Calculated properties

1. WK2F4Cl2 (P4/mmm): PBE heat of formation -1.76 eV per atom
2. ScGe2GaTe5 (P3m1): rVV10 a-axis lattice constant 4.177 Å, c-axis lattice parameter 17.57 Å, density ρ 5.617 g/cm³, average nearest-neighbor distance 2.869 Å, minimum distance from Sc to its nearest neighbors 2.918 Å, maximum distance from Sc to its first-shell neighbors 2.983 Å
3. ruthenium palladium nickel silicide (RuPdNi2Si4) (Pm): PBEsol mean Ru-site bond distance (CN = 10) 2.595 Å
4. MoGe2 (Pnma), +3% uniaxial strain along [001]: SevenNet-0 (machine-learned potential) mean atomic volume 16.3 Å3/atom; vs measured: unstrained MoGe2 (Pnma): volume 15.65 Å³/atom (diffraction)
5. vanadium tantalum carbide (VTaC2) (R-3m), under uniaxial strain of +1.5% in the [0001] direction: PBEsol mean atomic volume 10.0 Å3/atom
6. magnesium copper oxide (MgCu3O4) (P-43m), at a pressure of 4 GPa: LDA density of electronic states g(E) within roughly 0.2 eV on either side of the Fermi level 1.011 states/eV per atom, largest on-site spin moment 0.000 μ_B
7. intermetallic MnCoPdNi (Pmm2), biaxially strained by +2% in the (010) plane: PBE density of electronic states g(E) within roughly 0.2 eV on either side of the Fermi level 0.795 states/eV per atom, Fermi-surface average of vF 2.724 10⁵ m/s, spin polarization ratio near the Fermi energy -62.97 %, largest on-site spin moment 3.671 μ_B, E_strain 4.334 meV per atom, average of the two in-plane principal stresses (tension taken as positive) 2.229 GPa
8. ordered WS1.5Se0.5 (P21/m): r²SCAN+D3(BJ) relative energy vs. Pmm2 ordering -0.629 meV per atom